Calculated properties

Li2Ag4O3 (#164), pressurized to 2 GPa; SevenNet-0 (machine-learned potential); cell volume per atom 13.4 A^3/atom
TaNb2WC2 (#156), P3m1 ordering, 30% unlike pairs; GGA-PBE; cell volume per atom 13.7 A^3/atom
ordered HfSn0.5Ge0.5O4 (#71), under uniaxial strain of -1.2% in the [100] direction; GGA-PBEsol; cell volume per atom 11.5 A^3/atom
NbSnC2 (#115); GGA-PBEsol; cell volume per atom 15.1 A^3/atom
MgScGaO4 (#74); GGA-PBEsol; cell volume per atom 11.2 A^3/atom
tungsten trisulfide (#129); GGA-PBEsol; cell volume per atom 29.2 A^3/atom
GeBi4Te7 (#164), +1% isotropic strain within the (0001) plane; GFN1-xTB (tight binding); cell volume per atom 29.1 A^3/atom
aluminum (#220); r²SCAN; cell volume per atom 17.1 A^3/atom; vs lab value: Al (Fm-3m): volume = 16.41 Å³/atom (diffraction)
In5GaN6 (P31m); PET-OMAD-S (machine-learned potential); cell volume per atom 14.8 A^3/atom
ZrCo6Ge6 (#191); WC; cell volume per atom 13.0 A^3/atom; vs lab value: volume = 13.32 Å³/atom (diffraction)
rutile SnO2 (P42/mnm), started as rutile; GGA-PBEsol; cell volume per atom 12.2 A^3/atom; vs lab value: volume = 11.92 Å³/atom (diffraction)
ordered In0.5Ga0.5P0.5Sb0.5 (#25); GGA-PBEsol; cell volume per atom 26.8 A^3/atom
ordered NiGe0.5Si0.5 (#4); GGA-PBE; cell volume per atom 12.4 A^3/atom
Sr2CaO3 (#164), +2.4% isotropic strain within the (0001) plane; SevenNet-0 (machine-learned potential); cell volume per atom 17.0 A^3/atom
Mo2Co21C6 (Fm-3m); GGA-PBE; cell volume per atom 9.5 A^3/atom
OsSnSe (#31); GGA-PBEsol; cell volume per atom 19.4 A^3/atom
B1 lead sulfide, under uniaxial strain of +2.4% in the [001] direction; PET-OMat-S (machine-learned potential); cell volume per atom 27.6 A^3/atom; vs lab value: unstrained PbS (Fm-3m): volume = 26.06 Å³/atom (250 K, diffraction)
BeTiCTe (#160); rev-vdW-DF2; cell volume per atom 15.5 A^3/atom
vanadium carbide (#187), -1% isotropic strain within the (0001) plane; MACE-MPA-0 (machine-learned potential); cell volume per atom 9.3 A^3/atom; vs lab value: unstrained VC (Fm-3m): volume = 9.14 Å³/atom (diffraction)
MgHg5S6 (#8); GGA-PBE; cell volume per atom 26.2 A^3/atom
Co3Cu4Al5 (#35); GGA-PBEsol; cell volume per atom 12.8 A^3/atom
t-hafnium oxide, -2.4% isotropic strain within the (001) plane; MACE-MPA-0 (machine-learned potential); cell volume per atom 10.8 A^3/atom; vs lab value: unstrained HfO2 (P21/c): volume = 11.53 Å³/atom (diffraction)
Ca3NF3 (#221); GGA-PBE; cell volume per atom 15.9 A^3/atom
PbCaTa2O6 (I-42m); MACE-MPA-0 (machine-learned potential); cell volume per atom 13.2 A^3/atom
Sn2GeC (#6); GGA-PBE; cell volume per atom 22.1 A^3/atom
strontium aluminum tantalate (#123); SevenNet-0 (machine-learned potential); cell volume per atom 12.4 A^3/atom
SnSi5C3Ge3 (#156); PET-MAD-S 1.6 (machine-learned potential); cell volume per atom 16.3 A^3/atom
NiCu2Al (#216), pressurized to 1.5 GPa; rVV10; cell volume per atom 12.1 A^3/atom
silver bismuth sulfide (#166), under uniaxial strain of +2.4% in the [11-20] direction; CHGNet 0.3.0+D3(BJ) (machine-learned potential); cell volume per atom 21.3 A^3/atom; vs lab value: unstrained AgBiS2 (P-3m1): volume = 22.79 Å³/atom (diffraction)
Al2PAs (R3m); GGA-PBE; cell volume per atom 22.2 A^3/atom
CsAgO (I4/mmm); PBE+D4; cell volume per atom 27.6 A^3/atom; vs lab value: volume = 26.96 Å³/atom (diffraction)
zinc aluminate spinel, under uniaxial strain of -2.4% in the [001] direction; GGA-PBE; cell volume per atom 9.7 A^3/atom; vs lab value: unstrained ZnAl2O4 (Fd-3m): volume = 9.44 Å³/atom (diffraction)